First-principles data

Compound & Symmetry & System & Theory & Result & experiment \\
\hline
CrPt4 & #2 & (100) biaxial strain, ε = -3.6% & PBEsol & cell length a 3.720 angstrom; lattice parameter b 4.743 angstrom; unit-cell parameter c 4.710 angstrom; calculated density 19.73 g/cc; average nearest-neighbor distance 2.615 angstrom; minimum first-shell distance around Pt 2.613 angstrom & - \\
tin selenide & #11 & - & rVV10 & cell length a 4.397 angstrom; lattice parameter b 4.316 angstrom; unit-cell parameter c 6.259 angstrom; calculated density 5.764 g/cc; average nearest-neighbor distance 2.803 angstrom; lattice angle β of the conventional cell 106.4 ° & SnSe (Pnma): density 6.179 g/cm³ (273 K) \\
Ga4SSe3 & #8 & - & r2SCAN+D3(BJ) & cell length a 16.05 angstrom; lattice parameter b 3.712 angstrom; unit-cell parameter c 6.422 angstrom; calculated density 4.796 g/cc; average nearest-neighbor distance 2.405 angstrom; lattice angle β of the conventional cell 97.55 ° & - \\
As2Ga6PSb3 & #1 & - & r2SCAN & cell length a 4.150 angstrom; lattice parameter b 7.194 angstrom; unit-cell parameter c 10.98 angstrom; calculated density 5.277 g/cc; average nearest-neighbor distance 2.478 angstrom & - \\
GeRhSc & #189 & [11-20] axis strained uniaxially by +0.8% & r2SCAN & cell length a 6.668 angstrom; unit-cell parameter c 3.828 angstrom; calculated density 7.417 g/cc; average nearest-neighbor distance 2.612 angstrom; minimum first-shell distance around Rh 2.513 angstrom; maximum first-shell Rh–neighbour separation r_max 3.111 angstrom & unstrained GeRhSc (P-62m): a = 6.672, c = 3.794 Å \\
Y3Cu2Pd2Ga4 & Cm & +4.5% biaxial strain in the (001) plane & r2SCAN & cell length a 16.43 angstrom; lattice parameter b 4.333 angstrom; unit-cell parameter c 6.685 angstrom; calculated density 7.005 g/cc; average nearest-neighbor distance 2.660 angstrom; minimum first-shell distance around Pd 2.543 angstrom & - \\
SiO2 & P6222 & -1.6% uniaxial strain along [0001] & r2SCAN & cell length a 5.096 angstrom; unit-cell parameter c 5.456 angstrom; calculated density 2.440 g/cc; average nearest-neighbor distance 1.607 angstrom; minimum first-shell distance around O 1.607 angstrom; maximum first-shell O–neighbour separation r_max 1.607 angstrom & unstrained SiO2 (β-quartz, P6222): a = 5, c = 5.5 Å, density 2.533 g/cm³ \\
Ca2LaNbO6 & P21/c & - & r2SCAN & cell length a 5.653 angstrom; lattice parameter b 5.999 angstrom; unit-cell parameter c 9.957 angstrom; calculated density 4.847 g/cc; average nearest-neighbor distance 2.099 angstrom; lattice angle β of the conventional cell 124.1 ° & - \\